Computed values

Within vdW-DF2, Pt₂NiAgAl₆ (space group P3m1, No. 156) (remark: doubtful: it includes the strain energy of another functional's geometry) is found to have an energy of formation of -0.59 eV per atom. Within r²SCAN, CsTaAs₂O₈ (space group C2/m, No. 12) (remark: doubtful) is found to have a hole mass (harmonic mean over directions) of 4.216 m_e. Within HSE, CV₂ (space group P3̄m1, No. 164) (uniaxial strain ∥ [0001]: +1.2%) is found to have a calculated band gap of 0.00 eV. In the lab, unstrained VC0.5 (alloy, orthorhombic, Pbcn) shows a band gap of 0 eV (a metal, no gap). Within RPA@PBEsol, zinc blende titanium mononitride (remark: doubtful: it includes the strain energy of another functional's geometry) is found to have an energy relative to the WC type structure of 32.84 meV/atom. Within SG4, Y3Os2Au (space group P4/mmm) is found to have an energy of formation of -0.31 eV per atom. tetragonal zinc orthotitanate ((001)-plane biaxial strain: -0.75%) was studied in r²SCAN, where its volume equals 10.8 Å³ per atom. When unstrained Zn2TiO4 (P4322) is measured, the volume is 10.81 Å³/atom (diffraction). Within HSE06+D3, C₁₁H₁₇NS₃ (space group P1, No. 1) (remark: doubtful) is found to have a hole mass (harmonic mean over directions) of 4.316 m_e. Within r²SCAN, Ag₄In₃ (space group I4/mmm, No. 139) (at p = 5 GPa) is found to have a volume of 19.0 Å³ per atom. Mn₂CuGe (space group P4/mmm, No. 123) (up-up-down-down magnetic structure) was studied in SCAN+rVV10, where its largest spin moment on one atom equals 3.269 μB. ordered MoOI₀.₅Cl₃.₅ (space group P1, No. 1) ((100)-plane biaxial strain: +0.75%) was studied in r2SCAN+rVV10, where its energy relative to the unstrained cell equals 0.198 meV/atom and its mean in-plane stress, positive in tension equals 0.314 GPa. Within GGA-PBEsol, Cs6OSe2 (space group P-3m1) (at 1.5 GPa) (remark: doubtful) is found to have a hole mass (harmonic mean over directions) of 1.178 m_e. Li₉Mg₂GeO₃ (space group P3̄m1, No. 164) was studied in MACE-MPA-0 (machine-learned potential) (remark: without LO-TO splitting), where its top optical phonon equals 598 cm⁻¹. KLiIrCl₆ (space group P312, No. 149) was studied in GGA-PBEsol, where its volume equals 26.0 Å³ per atom. C₂H₆Br₅SeTa (space group Cmc2₁, No. 36) (+1.6% biaxial strain in (100), no Poisson relaxation) was studied in DD-r2SCANH, where its calculated band gap equals 4.11 eV. Within GGA-PBEsol, Ni₅AgCu₄Sn₂ (space group Cm, No. 8) is found to have a density of states within about 0.4 eV of the Fermi level of 0.538 states/eV per atom. Within HSE06+D3, C₁₆H₁₁N₃ (space group P1̄, No. 2) (at p = 4 GPa) is found to have a calculated smallest direct gap of 2.248 eV and a hole mass (harmonic mean over directions) of 1.491 m_e. ZnBr₃ (space group C2, No. 5) was studied in HSE (remark: doubtful), where its mean electron mass equals 3.59 electron masses. Co3Mo3Pt2 (space group Pmm2) was studied in PBEsol+DMFT, where its largest lasting moment of a d shell in the paramagnet equals 0.395 μB, its largest instantaneous moment of a d shell equals 1.770 μB and its mass enhancement of the quasiparticles equals 1.522. Ba₄Mo₂SO₇ (space group C2/m, No. 12) was studied in PBEsol+DMFT, where its largest lasting moment of a d shell in the paramagnet equals 0.920 μB, its largest instantaneous moment of a d shell equals 1.902 μB and its mass enhancement of the quasiparticles equals 2.083. Within rigid-ion Morse (force field), ScCr₂AlO₆ (space group R3, No. 146) is found to have a shear modulus (Hill average) of 113.8 GPa, a Young's modulus (Hill average) of 294.9 GPa, an elastic constant C11 of 401.2 GPa, an elastic constant C12 of 169.7 GPa, an elastic constant C13 of 162.3 GPa and an elastic constant C33 of 371.6 GPa. LiCdInSe3 (space group Cm) (+3% biaxial strain in the (010) plane, other dimensions held) was studied in HSE, where its calculated smallest direct gap equals 1.854 eV, its hole mass (harmonic mean over directions) equals 0.483 m_e, its energy relative to the unstrained cell equals 11.84 meV/atom and its mean in-plane stress, positive in tension equals 2.173 GPa. Within mBJ, Tl₄WO₅ (space group I4, No. 79) is found to have a mean electron mass of 0.41 electron masses. Within GGA-PBEsol, OsAsP (space group P2/m, No. 10) is found to have a mean electron mass of 0.79 electron masses. MnFeCo₃Ni₃ (space group Cccm, No. 66) ((001)-plane biaxial strain: +1%) was studied in HSE, where its net moment equals 1.89 μB per atom. Within WC, WGaF₆ (space group F4̄3m, No. 216) is found to have an energy of formation of -2.33 eV per atom. Sr2CuGa (space group R3m) was studied in MS-B86bl (remark: doubtful: it includes the strain energy of another functional's geometry), where its energy of formation equals -0.24 eV per atom. Within GGA-PBEsol, gallium tantalate (GaTaO₄) (space group Imm2, No. 44) is found to have a static permittivity of 40.5. Pd₄InSn₂Sb (space group I4/mmm, No. 139) was studied in WC (remark: doubtful), where its density of states within about 0.2 eV of the Fermi level equals 0.564 states/eV per atom. Within GGA-PBEsol, SrCdCu2As2 (space group P-3m1) is found to have a density of states within about 0.2 eV of the Fermi level of 0.127 states/eV per atom. Within r2SCAN+rVV10, CrBiS₂ (space group C2/m, No. 12) (remark: doubtful: it includes the strain energy of another functional's geometry) is found to have an energy of formation of -0.83 eV per atom. Within CHGNet 0.3.0 (machine-learned potential), NiGaSi2O6 (space group R3) (remark: without LO-TO splitting) is found to have a top optical phonon of 788 cm⁻¹. Within HLE17, InAl₅P₂As₄ (space group P3m1, No. 156) is found to have an onset of strong absorption (10 per μm) of 2.876 eV, a reflectance at 589 nm of 25.74 %, a refractive index at 589 nm of 3.057, an extinction coefficient at 589 nm of 0.088, a refractive index at 193 nm of 1.843 and an extinction coefficient at 193 nm of 2.608.